DFT results

| Compound | Space group | System | Method | Result | experiment |
|---|---|---|---|---|---|
| TiCu3AgS4 | P-43m, cubic | temperature: 300, mass of: Ag, mass: 63.5 | Boltzmann equation in PET-MAD, on a structure that the potential relaxed and DFT didn't, with Ag's mass set to 63.5 | MLIP-BTE ⟨κl⟩ at 300 K with one element assigned a different mass 1.29 W/(m K); maximum directional κ_lat at T = 300 K from the phonon BTE with an ML potential and an artificial mass for one element 1.29 W/(m K); phonon thermal conductivity κph in the lowest-κ direction at 300 K, from the Boltzmann equation with an ML potential and a modified mass for one element 1.29 W/(m K); ratio of κph along the most conductive direction to that along the least conductive at 300 K with one element assigned a different mass (Boltzmann transport, ML force field) 1.00; isotopically pure κ_lat at 300 K (orientational average, phonon BTE, machine-learned force field, mass substitution on one element) 1.30 W/(m K); MLIP-BTE average phonon linewidth normalized by frequency at 300 K with mass substitution on one element 5.8 % | - |
| Cs2Na3C2N7 | Fmmm, orthorhombic | - | r²SCAN | ρ 3.35 g/cm^3; signed distance to the hull of all other phases (positive above) 56 meV/atom; cohesive energy 4.22 eV/atom | - |
| BiSr3O | Pm-3m, cubic | - | GGA-PBE | ρ 5.73 g/cm^3; signed distance to the hull of all other phases (positive above) 115 meV/atom; cohesive energy 3.57 eV/atom; D(EF) 0.57 per eV per atom | - |
| Ni2AcAs2 | I4/mmm, tetragonal | - | r²SCAN | cell volume per atom 18.7 Å^3/atom | - |
| AuRhY2 | Fm-3m, cubic | - | a learned potential, on a structure that the potential relaxed and DFT didn't | MLIP-relaxed volume (no DFT relaxation) 21.02 Å^3/atom; MLIP formation energy (MLIP-relaxed structure, no DFT relaxation) -0.847 eV/atom; machine-learned force field energy above the hull of competing phases (MLFF-optimised geometry, not optimised by DFT) 43 meV/atom | - |
| tetragonal SnCsBr3 | - | - | r²SCAN | optical permittivity ε_opt 5.93 | - |
| GaSbO4 | P2/c | - | r²SCAN | conduction-band effective mass 0.24 m_e | - |
| AgSc4C2I | P-6m2, hexagonal | - | phonons alone in PBEsol, at 300 K | electron mean free path at 300 K 4.2 nm | - |
| tetragonal BiOBr | - | - | r2SCAN, of the electrons alone, at long wavelengths | birefringence Δn 0.369; optical index n 2.460 | BiOBr (layered BiOBr, P4/nmm): refractive index = 2.2 (nanostructure, at 1550 nm, in the basal plane, spectral ellipsometry) |
| HgCl2 | Pnma | - | HSE | computed minimum vertical gap between the valence and conduction bands 4.13 eV | band gap = 4.4 eV |
| SnHf2GeTe6 | Cm, monoclinic | - | r2SCAN+rVV10 | cell volume per atom 31.4 Å^3/atom | - |
| TiBF | P-3m1 | - | r2SCAN+rVV10 | planar-surface αs 51 %; negative of the ratio of the real to the imaginary part of the permittivity at 633 nm 0.00; reflectance R at λ = 633 nm 36 %; reflectance contrast between polarisations at 633 nm 11 points | - |
| Al2Ag3La | P6/mmm, hexagonal | - | r²SCAN | ρ 7.07 g/cm^3; signed distance to the hull of all other phases (positive above) 85 meV/atom; cohesive energy 3.56 eV/atom; D(EF) 0.51 per eV per atom | - |
| AcAu | Pm-3m | - | anisotropic Eliashberg theory in PBEsol | superconducting critical temperature Tc (anisotropic Migdal–Eliashberg) 1.1 K | - |
| In2MgLu | P4/mmm, tetragonal | - | r²SCAN | computed band gap 0.00 eV | - |
| Cr2NiSe2S2 | Imma, orthorhombic | - | r²SCAN | cell volume per atom 18.3 Å^3/atom | - |